Simulation summary

* stannite-type Cu2ZnSnSe4, +2% biaxial (110) strain at constant perpendicular cell length: HISS calculated band gap 1.1 eV; vs experiment: unstrained Cu2ZnSnSe4 (tetragonal (kesterite or stannite), I-4): band gap 0.93 eV (300 K, spectroscopic ellipsometry)